## Ga4GeSb2Se (space group I-4)
HSE06 hybrid DFT results
calculated Eg (direct): 0.82 eV
calculated energy gap including spin-orbit interaction: 0.65 eV

## Zr6ON2 (space group P42/mnm)
r2SCAN meta-GGA results
ρ_calc: 6.78 g/cc
E_compound − E_competing phases: 9 meV/atom
E_coh per atom: 6.75 eV per atom
DOS at the Fermi level: 0.37 per eV per atom

## Sr4Hg3Sb (space group I4/mmm), (100) surface
RPBE results
remark: relaxed again to a volume 8% larger than its try's
RPBE adsorption energy of H: -0.26 eV
RPBE adsorption energy of S: -1.97 eV
hydrogen adsorption energy minus sulfur adsorption energy calculated with the RPBE functional: 1.71 eV

## MgZnGe (space group F-43m)
r2SCAN meta-GGA results
ΔEf: -0.09 eV per atom

## BaYCuTe3 (space group Cmcm)
an optimally tuned hybrid (PBE-based, with a spin-orbit correction) results
calculated direct–fundamental bandgap difference (optimally tuned hybrid functional): 0.41 eV

## rock-salt ScSb (space group Fm-3m)
r2SCAN meta-GGA results
ΔEf: -1.12 eV per atom
lab value: formation enthalpy -224 kJ/mol (298 K, direct synthesis calorimetry)

## BaSm2O4 (space group Pnma), (001) surface
band alignment in G0W0 (on r2SCAN's bands) results
remark: 4f levels left out
G0W0 ionization potential of the most stable surface: 6.18 eV
E_vac − E_CBM (G_0W_0): 0.98 eV

## Lu2ZrO5 (space group Cmcm), (110) surface
the study of adsorption in HSE06+D4 (starting from r2SCAN's structures) results
energy of adsorption of fluorine from D4-corrected HSE06: 1.157 eV

## Ga2Se3 (gallium sesquiselenide) (space group P-3m1)
HSE06 hybrid DFT results
calculated energy band gap: 0.14 eV
lab value: Ga2Se3 (β, Cc): band gap 1.98 eV (300 K, indirect, optical absorption)

## LuPd3 (space group Pm-3m), (111) surface
RPA, on RPBE's structures results
H adsorption energy (RPA): -0.79 eV

## ZrVW (space group Imma), (103) surface
r2SCAN meta-GGA results
electron work function: 3.71 eV

## Pb4Hf3TiO12 (space group Pm)
r2SCAN meta-GGA results
magnetic moment per atom: 0.00 μB per atom

## Sc5As4Te (space group P63/mmc), (0001) surface
r2SCAN+rVV10 results
specific surface energy: 1.20 J/m²

## Rh3Ge7 (space group Im-3m)
r2SCAN meta-GGA results
ΔEf: -0.26 eV per atom

## CdAlBiTe (space group R3m)
r2SCAN meta-GGA results
lowest antisite pair formation energy: 0.43 eV

## CaAs2O6 (space group P-31m)
a hybrid's calculation of manganese's light (HSE06 ΔSCF on r2SCAN+U's structure, scaled to measurement) results
Eem(Mn²⁺): 2.428 eV

## Sr4Bi2O (space group I4mm), zinc in an interstitial position
r2SCAN+rVV10, against HSE06's band edges results
depth of the donor charge transition level from the CBM: 0.57 eV
deepest defect level measured from the nearest band edge: 0.66 eV

## Mg2Pt (space group I4/mcm)
r2SCAN meta-GGA results
magnetic moment per atom: 0.00 μB per atom

## ScCoPO (space group P4/nmm)
r2SCAN meta-GGA results
remark: the magnetic order is undecided
magnetic moment per atom: 0.11 μB per atom

## Mg2Ag5Cd (space group P4/mmm)
r2SCAN+rVV10 results
magnetic moment per atom: 0.00 μB per atom

## SiTe (silicon monotelluride) (space group Cmc21)
G0W0@r2SCAN (with r2SCAN's spin-orbit coupling added) results
calculated smallest direct gap from G0W0 with spin-orbit coupling: 1.31 eV
lowest direct bandgap relative to the fundamental bandgap (one-shot GW with spin-orbit interaction): 0.18 eV

## Cu5Ge2 (space group Cmcm), interstitial C
r2SCAN meta-GGA results
effective volume of one added carbon atom: 12.3 Å³
change in total cell magnetisation on addition of one carbon atom: 0.00 μB

## Sr2GeO4 (strontium orthogermanate) (space group I4/mmm)
r2SCAN+U results
ΔEf: -2.75 eV per atom

## CoRhAs (space group Pnma)
r2SCAN meta-GGA results
volume: 12.9 Å3/atom
lab value: volume 12.99 Å³/atom (diffraction)